C14 Laves phase Mo2Ni3Si: theory against experiment

Lattice constant a
- calculated, GGA-PBE: 4.744 Å
- measured: 4.745 Å

Lattice constant c
- calculated, GGA-PBE: 7.529 Å
- measured: 7.578 Å